1. ordered MoS1.75Se0.25 [P3m1, No. 156], (0001) biaxial strain, ε = -0.5%: PBE+D3(BJ) length of lattice vector a 3.147 Å, c-axis lattice parameter 24.33 Å, ρ 5.466 g cm⁻³, average nearest-neighbor distance 2.407 Å, d_min(Mo–first shell) 2.391 Å, longest Mo–X distance (X = first-shell neighbor) 2.511 Å
2. Ba3Zr2SnO9 [Cmmm, No. 65], 10 GPa: r²SCAN effective mass of electrons 0.85 m0
3. Ag3Cu3Sn2 [Pm], -1.5% biaxial strain in the (001) plane: PBEsol volume per atom 15.9 Å^3/atom
4. ordered Ta1.5Nb0.5O5 [Pm, No. 6], (001) biaxial strain, ε = +2.4%: r²SCAN (remark: doubtful) effective mass of electrons 0.75 m0
5. K2NaCl3 [P-3m1, No. 164], +1.5% (0001) biaxial strain, out-of-plane dimension fixed: PBEsol average nearest-neighbor distance 3.015 Å, d_min(K–first shell) 3.114 Å, longest K–X distance (X = first-shell neighbor) 3.116 Å
6. cubic SrTiO3, (110) biaxial strain, ε = +0.8%: PBE0 theoretical band gap 4.03 eV [lab value: unstrained SrTiO3 (Pm-3m): band gap 3.2 eV (bulk)]
7. Pb3Hg3Se2Te4 [P3m1, No. 156]: LDA (remark: doubtful: it includes the strain energy of another functional's geometry) formation energy -0.14 eV/atom
8. InFe3O6 [R3, No. 146]: r2SCAN+rVV10 largest atomic spin magnetic moment 4.036 μB
9. Hf2PbC [P63/mmc], on the lattice of Hf2InC: optB88-vdW density of states N(E) averaged over approximately E_F ± 0.2 eV 0.403 states/eV per atom
10. Pb2TiSnO6 [P4mm, No. 99]: PBE theoretical band gap 2.25 eV
11. PbSnHfZrO6 [F-43m, No. 216], with the lattice vectors of PbSnHfTiO6: PBEsol theoretical band gap 1.92 eV
12. Na4FeF7 [F-43m, No. 216]: PBE+U formation energy -2.79 eV/atom
13. ordered Ge0.25Si0.75 [Cm, No. 8], ε_[001] = +1%, uniaxial: PBE effective mass of electrons 0.25 m0
14. wurtzite LiBr [P6_3mc, No. 186]: PBE0@PBE theoretical band gap 6.88 eV [lab value: LiBr (rock salt, Fm-3m): band gap 7.6 eV (mostly low-temperature values)]
15. ZrMnC [I-4m2]: PBEsol net spin moment 0.64 Bohr magnetons per atom
16. RuRhAl2 [Fm-3m, No. 225]: r²SCAN density of states N(E) averaged over approximately E_F ± 0.2 eV 0.255 states/eV per atom, average electron speed at the Fermi level 8.858 10⁵ m/s
17. KLaHf2O6 [P4/mmm, No. 123], 3 GPa: PBEsol theoretical band gap 3.45 eV
18. Hf5CO4 [R-3m, No. 166]: MACE-MPA-0 (machine-learned potential) (remark: without LO-TO splitting) highest-frequency Γ mode without LO–TO splitting 501 cm⁻¹
19. TiTa3Co8 [P3m1, No. 156]: MACE-MPA-0 (machine-learned potential) wavenumber of the lowest-lying optical phonon at the Brillouin zone centre (negative if imaginary) 65.87 cm⁻¹
20. CsCl-type LiHg: MACE-MPA-0 (machine-learned potential) (remark: without LO-TO splitting) highest-frequency Γ mode without LO–TO splitting 240 cm⁻¹
21. WZ AlAs, (0001) biaxial strain, ε = -1.5%: PBEsol+D3(BJ) theoretical band gap 1.47 eV [lab value: unstrained AlAs (F-43m): band gap 2.16 eV]
22. ordered WS0.5Se1.5 [Pmn2_1, No. 31]: rev-vdW-DF2 formation energy -0.65 eV/atom
23. Mn3CoSi4 [R3, No. 146], ε_[0001] = -3%, uniaxial: WC density of states N(E) averaged over approximately E_F ± 0.2 eV 0.633 states/eV per atom, degree of spin polarisation around E_F -13.27 %, largest atomic spin magnetic moment 0.598 μB
24. Sc2SeTe2 [R3m, No. 160]: PBE+D3(BJ) wavenumber of the lowest-lying optical phonon at the Brillouin zone centre (negative if imaginary) 60.10 cm⁻¹
25. hydrophilite (CaCl2): PBEsol Debye temperature (elastic) 257.5 K
26. rutile GeO2, ε_[100] = +0.8%, uniaxial: rigid-ion Morse (force field) (remark: without LO-TO splitting) highest-frequency Γ mode without LO–TO splitting 969 cm⁻¹ [lab value: unstrained GeO2 (rutile, P42/mnm): highest zone-centre phonon 870 cm⁻¹ (B2g Raman)]
27. FeVO3 [R3c, No. 161]: HSE06 net spin moment 0.60 Bohr magnetons per atom [lab value: FeVO3 (phase not stated): saturation moment per atom 0.03 μB (4.2 K, at 11 kG, weak net moment, vibrating coil magnetometer)]
28. W2PtSi5 [P4/mmm, No. 123]: PW91 density of states N(E) averaged over approximately E_F ± 0.2 eV 0.706 states/eV per atom
29. InP: HSE06@PBE theoretical band gap 1.08 eV [lab value: band gap 1.34 eV (298 K)]
30. ordered Sn0.1Ge0.9 [Cm, No. 8]: PBE volume per atom 25.1 Å^3/atom
31. PdPtGe2 [P4mm, No. 99], P4mm starting geometry: PBE theoretical band gap 0.00 eV
32. Ti2PtPdSi4 [Pm, No. 6], (100) biaxial strain, ε = -3.6%: rVV10 volume per atom 16.1 Å^3/atom